{"compound": "nantokite (copper monochloride)", "system": "+0.75% biaxial strain in the (110) plane", "method": "CHGNet 0.3.0+D3(BJ) (machine-learned potential)", "lowest optical phonon at the zone centre (negative if imaginary) [cm⁻¹]": 155.7}
{"compound": "NiPdAs", "space_group": "P6̄2m", "system": "+2.4% uniaxial strain along [11-20]", "method": "optB88-vdW", "volume [Å³/atom]": 14.5}
{"compound": "AgScO2", "space_group": "P3m1", "method": "PBE", "remark": "doubtful: the cell is unstable against strain in DFT", "elastic constant C44 [GPa]": 6.98}
{"compound": "CdZn3S3Se", "space_group": "Cm", "system": "+1.6% biaxial strain in the (001) plane", "method": "r²SCAN", "volume [Å³/atom]": 22.1}
{"compound": "ordered W₀.₂₅Mo₀.₇₅Te₂", "space_group": "Pmm2", "system": "-0.8% biaxial strain in the (010) plane", "method": "rev-vdW-DF2", "remark": "doubtful", "hole mass (harmonic mean over directions) [m_e]": 0.659}
{"compound": "ScLu₂YO₆", "space_group": "R3", "system": "+1% biaxial strain in the (11-20) plane, other dimensions held", "method": "r²SCAN", "remark": "doubtful", "hole mass (harmonic mean over directions) [m_e]": 1.251}
{"compound": "TmAu", "space_group": "Pm-3m", "system": "on the lattice of TmHg", "method": "PBE", "mean distance to the nearest neighbour [Å]": 3.247, "mean distance from the Au site to its 8 nearest neighbours [Å]": 3.247}
{"compound": "ZrNi2Sb", "space_group": "P63/mmc", "method": "LDA", "density of states within about 0.2 eV of the Fermi level [states/eV per atom]": 0.740}
{"compound": "SnZr3Ge4", "space_group": "P-43m", "method": "MACE-MPA-0 (machine-learned potential)", "lowest optical phonon at the zone centre (negative if imaginary) [cm⁻¹]": 28.93}
{"compound": "wurtzite aluminium antimonide", "system": "-0.75% biaxial strain in the (10-10) plane", "method": "PBEsol", "remark": "without LO-TO splitting", "highest zone-center phonon [cm-1]": 324, "experiment": "unstrained AlSb (F-43m): highest zone-centre phonon 319 cm⁻¹ (infrared reststrahlen reflectivity)"}
{"compound": "Ni₂Mn", "space_group": "P3̄m1", "method": "MEAM (force field)", "volume [Å³/atom]": 11.4}
{"compound": "RuVHf₂", "space_group": "P4/mmm", "method": "WC", "density of states within about 0.2 eV of the Fermi level [states/eV per atom]": 1.281, "mean Fermi velocity [10⁵ m/s]": 3.542}
{"compound": "molybdenum(IV) telluride", "system": "free-standing 2D crystal, +3% uniaxial strain in its plane, at right angles to a shortest lattice vector", "method": "PW91", "ionization potential [eV]": 4.95}
{"compound": "Bi₃Sb₅", "space_group": "R3m", "method": "PBEsol", "elastic constant C44 [GPa]": 33.43, "Poisson's ratio (Hill average)": 0.254, "longitudinal speed of sound in a polycrystal [km/s]": 3.128, "transverse speed of sound in a polycrystal [km/s]": 1.797, "elastic Debye temperature [K]": 187.5}
{"compound": "PbMo₆Se₄S₄", "space_group": "P1̄", "system": "+1% biaxial strain in the (001) plane", "method": "PBEsol", "remark": "doubtful: the average over energy may be far from the value at the Fermi level itself, and can even change the other way", "density of states within about 0.4 eV of the Fermi level [states/eV per atom]": 0.453}
{"compound": "Al₃Ga₂P₂As₃", "space_group": "Cm", "system": "+3.6% biaxial strain in the (001) plane", "method": "PBE", "longest distance from P to its first shell of neighbours [Å]": 2.450, "strain normal to the (001) plane [%]": -3.071}